Computed values

compound	space group	system	functional	remark	atomic volume [Å³ per atom]	experiment
rhombohedral Ti2Ru3BiSb	No. 160	(1+1) SL	r²SCAN	-	17.3	-
rhombohedral CdTiO3	No. 161	-	GGA-PBEsol	-	11.2	CdTiO3 (Pna21): volume = 11.03 Å³/atom (diffraction)
orthorhombic ordered Ta0.5Nb0.5Pd	No. 49	(2+2) SL	GGA-PBEsol	-	16.1	-
tetragonal Zr2PtCo3Si4	No. 115	-	MACE-MPA-0 (machine-learned potential)	-	14.2	-
Ba2Co3Rh3Pb4	P6/mmm	2 + 2 superlattice	HSE	doubtful	23.0	-
1T-ZrTe2	-	-	rev-vdW-DF2	-	29.7	-
Zn2SSe	I-42d	-	GGA-PBEsol	-	20.7	-
monoclinic AgCuAlGaSe2Te2	No. 3	(2+2) SL	GGA-PBEsol	-	25.5	-
tetragonal Ta2Rh2CuAu	No. 99	(1+1) SL	PET-OMAD-S (machine-learned potential)	-	15.1	-
tetragonal NbAl	No. 123	-	HSE	-	16.6	-
hexagonal ordered TiSe0.5S0.5	No. 187	(1+1) SL	r2SCAN+rVV10	-	15.8	-
orthorhombic Ca2AgN	No. 63	-	GGA-PBEsol	-	19.7	-
orthorhombic Ba2Ag4Zn2SiGe	No. 31	(2+2) SL	PET-OMat-S (machine-learned potential)	doubtful: it relaxed to a cell whose proportions differ from the given one's by over 8%	23.7	-
TaMo3	P4/mmm	-	optB86b-vdW	-	16.1	-
rhombohedral WPd2Au	No. 166	-	GGA-PBEsol	-	15.4	-
tetragonal Ba2CuZn4Ge3	No. 115	-	PET-OMAD-S (machine-learned potential)	-	20.5	-
Hf6GeBi2	P-6	-	GGA-PBEsol	-	21.6	-
orthorhombic LaCoInGaBi	No. 47	(1+1) SL	PET-OMat-S (machine-learned potential)	-	24.7	-
Pd2S	P63/mmc	-	optPBE-vdW	-	16.5	-
tetragonal ZrNb2Mn	No. 123	-	BEEF-vdW	-	17.5	-
orthorhombic ZrTiTa2Co2	No. 67	(2+2) SL	EAM (force field)	-	16.3	-
tetragonal Ag8InSbBi2	No. 115	(2+2) SL	PET-OMAD-S (machine-learned potential)	-	20.3	-
MgIrRuCoC	Pmm2	2 + 2 superlattice	GGA-PBEsol	-	12.1	-
Hf6PtPd	Pm-3	-	HSE12s	-	19.9	-
monoclinic ZrTiSe2S2	No. 8	(1+1) SL	LDA	-	20.6	-
orthorhombic Fe4CoIr7	No. 65	-	MACE-MPA-0 (machine-learned potential)	not the ground state	13.5	-
hexagonal U2CuAuSn2	No. 187	(1+1) SL	GGA-PBEsol	-	20.1	-
CoNiCuAl3	Pmmm	1 + 1 superlattice	EAM (force field)	-	13.4	-
orthorhombic HfZrCu2SnSiP2	No. 25	(1+1) SL	HSE	-	16.2	-
6R-TaS2	No. 160	-	r2SCAN+D3(BJ)	-	19.2	TaS2 (Fmm2): volume = 35.06 Å³/atom (diffraction)
SrCaAgMg	P-1	2 + 2 superlattice	GGA-PBEsol	-	31.4	-
CdI2-type SiS2	P-3m1	-	LDA	-	17.4	SiS2 (I-42d): volume = 21.34 Å³/atom (diffraction)